DFT-PBEsol gives AuLiGa (space group F-43m) a length of lattice vector a of 6.009 Å.

DFT-PBE gives Fe7 Pd1 (space group Im3̄m) a DOS near E_F (about ±0.4 eV) of 0.842 states/eV per atom, a spin polarisation near the Fermi level of -33.26 % and a highest spin moment of any atom of 2.685 μ_B.

r2SCAN+D3(BJ) predicts that a (112̄0)-oriented surface of h-BN-type MgO (slab thickness = 8.8 Å) has an E_vac − E_CBM of 1.9 eV. Experiment gives MgO (Fm-3m) an electron affinity of 1 eV.

PBE+D3 predicts that a nanosheet of claudetite (As₂O₃) (1 monolayer) has a calculated energy band gap of 4.2 eV. In the lab, bulk As2O3 (monoclinic, P21/c) shows a band gap of 4.0 eV.

PBE+D3(BJ) gives the point defect Cl_{S} (site 2 of 5) in S5 Se1 Ti3 (space group P3m1) (sublattice concentration 1/20) a length of lattice vector a of 3.380 Å, a c of 16.92 Å, a mean dopant–neighbour distance over the 3 closest atoms of 2.512 Å and a per-atom volume change ΔV/V_0 of 1.010 %.

DFT-PBEsol gives a (101̄0)-oriented surface of Cr1 Pt1 Te4 (space group P3̄m1) (slab thickness = 13.7 Å) an electron work function of 5.0 eV.

DFT (LDA) predicts that a (001)-oriented surface of tetragonal WSi₂ (slab thickness = 3.9 Å) (remark: doubtful: it includes the strain energy of another functional's geometry) has a surface energy per unit area of 2.7 J/m^2.

r2SCAN+D3(BJ) predicts that S1 Se1 Sn1 (space group P2₁/m) has a volume per atom of 25 Å3/atom.

optB86b-vdW predicts that a sheet of MoSSe (remark: doubtful) has an E_vac − E_CBM of 3.9 eV.

PBE+D3 gives a (112̄0)-oriented surface of Al5 As4 P1 (space group R3m) (slab thickness = 8.0 Å) an ionization energy of 5.3 eV.

DFT (LDA) gives a nanosheet of Cu1 I8 Ni3 (space group C2/m) (1 monolayer) an electron work function of 5.4 eV.

rev-vdW-DF2 predicts that a nanosheet of In2 Mg1 Se4 (space group R3̄m) (2-layer) has a mean nearest-neighbour distance of 2.596 Å, an out-of-plane distance between the outermost atoms of 23.51 Å and a mean interlayer spacing ⟨d⟩ of 13.29 Å.

HSE06@PBE predicts that the (111) surface of SrH2 (space group Fm-3m) (13.5 Å film) has an E_vac − E_CBM of 2.3 eV.

DFT-PBE gives Co1 Pt1 Si2 (space group P2₁) a volume per atom of 13 Å3/atom.

r2SCAN+rVV10 predicts that a film with its surfaces parallel to the (100) planes of As1 Fe1 Na1 (roughly 14 angstroms thick, using the ordered phase's crystallographic axes, outermost arsenic atoms replaced by lead) (remark: doubtful: the cells may be in different spin or electronic states, so their differences needn't come from the stated change) has a DOS near E_F (about ±0.2 eV) of 0.415 states/eV per atom, a spin polarisation near the Fermi level of -3.55 % and a highest spin moment of any atom of 2.968 μ_B.

PET-OMAD-S (machine-learned potential) gives a (110)-oriented surface of Ge1 Pb1 (space group F4̄3m) (slab thickness = 13.7 Å) a surface energy per unit area of 0.6 J/m^2.

DFT-PBE predicts that Hf3ZrS4Se4 (space group P3m1) has a calculated direct band gap of 0.560 eV.

MACE-MPA-0+D3(BJ) (machine-learned potential) gives Ga2 S1 Se1 (space group P6̄m2) a bulk modulus of 38 GPa.

DFT (LDA) gives a sheet of GeSnSTe (space group Amm2) (1 layer) a calculated direct band gap of 0.660 eV.

DFT-PBEsol gives Cr2 O3 (space group R3̄c) a highest spin moment of any atom of 2.522 μ_B. Measurements on Cr2 O3 (R-3c) find an ordered moment of 2.76 μB (for Cr, extrapolated to 0 K).

DFT (LDA) gives C1 Cr2 Mo2 N3 (space group P3m1) a DOS near E_F (about ±0.4 eV) of 0.511 states/eV per atom.

DFT-PBEsol gives a (112̄0)-oriented surface of C3 Nb2 Ta2 (space group R3m) (slab thickness = 4.7 Å) a mean nearest-neighbour distance of 2.067 Å, a height difference between the highest and lowest nuclei in the film of 3.095 Å and a shortest nearest-neighbor distance of 2.009 Å.

DFT (LDA) gives a (110)-oriented surface of Co1 Mn2 Ni1 (space group P4/mmm) (slab thickness = 8.1 Å) an electron work function of 5.0 eV.

PBE+D3(BJ) predicts that the point defect Zn_{Mg}× in Mg1 O4 Zn3 (space group Pm) (32 atoms per supercell, pure elements as reference) (remark: doubtful: it includes the strain energy of another functional's geometry) has an energy of formation of 2.6 eV.

DFT-PBE gives a (010)-oriented surface of Co1 Ni1 Si1 (space group Pnma) (slab thickness = 7.3 Å) a DOS near E_F (about ±0.2 eV) of 1.019 states/eV per atom.

DFT-PBEsol gives the point defect In_{As}× (site 1 of 4) in As4 In5 Sb1 (space group Cm) (calculated in a cell of 30 atoms) an average outward relaxation of the first-neighbor shell around the defect of 0.085 Å and a maximum host-atom displacement of 0.104 Å.

DFT-PBEsol predicts that a neutral P-on-Ga antisite (next to 2 N and 2 P) in Ga3Al3NP5 (space group Cm) (36-atom cell, from the pure elements) (remark: doubtful: it includes the strain energy of another functional's geometry) has an energy of formation of 1.5 eV.

DFT-PBEsol gives Mn2P (space group P-62m) a calculated energy band gap of 0.0 eV. As measured, it has a band gap of 0 eV (a metal, no gap).

DFT-PBE predicts that a nanosheet of Mo1 S4 W1 has a length of lattice vector a of 3.186 Å, a mean nearest-neighbour distance of 2.414 Å, an out-of-plane distance between the outermost atoms of 3.135 Å, an average distance from W to its 6 nearest neighbors of 2.416 Å and an average distance from Mo to its 6 nearest neighbors of 2.417 Å.

DFT-r2SCAN gives the (11-20) surface of SnSi3 (space group P3m1) (8.0 Å film, hydrogen-capped) a calculated direct band gap of 2.153 eV.

DFT-PBE gives B3 N1 P2 (space group Cmc2₁) a volume per atom of 10 Å3/atom.

rev-vdW-DF2 predicts that the (100) surface of WP2 (space group C2/m) (11.2 Å film) has an electron work function of 4.9 eV.